DFT results

| Formula | Symmetry | System | experimental value | Functional | Atomic volume [Å^3/atom] |
|---|---|---|---|---|---|
| InRuSc2 | P4/mmm | pressurized to 3 GPa | InRuSc2 (P4/mmm) at ambient pressure: volume 19.23 Å³/atom (293 K, diffraction) | PET-OMAD-S (machine-learned potential) | 18 |
| ordered LiBa0.5Ca0.5Sb0.75As0.25 | Cm | - | - | r2SCAN | 27 |
| B3InP4 | Cm | - | - | r2SCAN | 15 |
| F2Mn2OSr2Te2 | I4/mmm | - | - | r2SCAN | 20 |
| InAl2P3 | Immm | - | - | HSE03 | 18 |
| F5NaORb2Zr | I4mm | - | - | r2SCAN | 16 |
| ordered ZnSn0.5Si0.5As2 | I-42m | -0.8% (001) biaxial strain | - | HSE06 | 23 |
| AuCuMgPd | Pmmm | - | - | r2SCAN | 15 |